According to DFT (r2SCAN), cubic Ba₂YBiO₆ [Pn-3, #201] has an average volume per atom of 15.9 A^3/atom. In experiments on Ba2YBiO6 (Fm-3m), the volume is 15.73 Å³/atom (diffraction).
At the DFT (r2SCAN) level, orthorhombic KCuO₂ [Cmcm, #63] shows a centroid of the K-projected phonon DOS of 136 cm⁻¹, a centroid of the Cu-projected phonon DOS of 283 cm⁻¹ and a centroid of the O-projected phonon DOS of 430 cm⁻¹.
According to r²SCAN+U+rVV10, CdI2-type MnI₂ (T = 300 K) has a median mean free path Λ of thermal energy carriers of 12 nm, a median vg of heat-carrying phonons of 1.6 km s⁻¹ and a median τ of heat-carrying phonons of 6.2 ps.
At the HSE06 + spin-orbit coupling level, n-type carriers in orthorhombic Zn₂SnO₄ [Cmmm, #65] shows a thermoelectric power (TEP) at 300 K with doping of 1e+18 per cubic centimetre of -310 uV/K, a thermoelectric power (TEP) at 300 K with doping of 1e+19 per cubic centimetre of -134 uV/K and a thermoelectric power (TEP) at 300 K with doping of 1e+20 per cubic centimetre of -35 uV/K.
At the r²SCAN+U level, orthorhombic KBaFeO₃ [Cmce, #64] (T = 300 K) shows a κph of 1.1 W/m·K, a phonon thermal conductivity of the isotopically pure crystal of 1.1 W/m·K, a lattice thermal conductivity including grain-boundary scattering (100 nm grains) of 1.0 W/m·K, a lattice thermal diffusivity of 0.57 mm²/s, a CV per unit volume of 1.98 MJ/(m³ K) and a heat-capacity-weighted phonon–phonon linewidth in per cent of frequency of 6.9.
According to DFT (r2SCAN), B33 HfNi (remark: without LO-TO splitting) has a highest optical phonon frequency at Γ of 228 cm⁻¹.
At the DFT (r2SCAN) level, orthorhombic CsBeF₃ [Pnma, #62] shows an electron Fröhlich coupling constant of 5.02, an electron-polaron binding energy Eb of 174 meV, an effective mass of the electron polaron of 2.1 m0 and an effective LO phonon energy ħω_LO of 32 meV.
At the r²SCAN+rVV10 level, rhombohedral InSiTe [R-3m, #166] (T = 300 K) shows a median vg (heat carriers, highest-κ direction) of 1.5 km s⁻¹ and a median lifetime of phonons carrying heat along the best-conducting direction of 69 ps.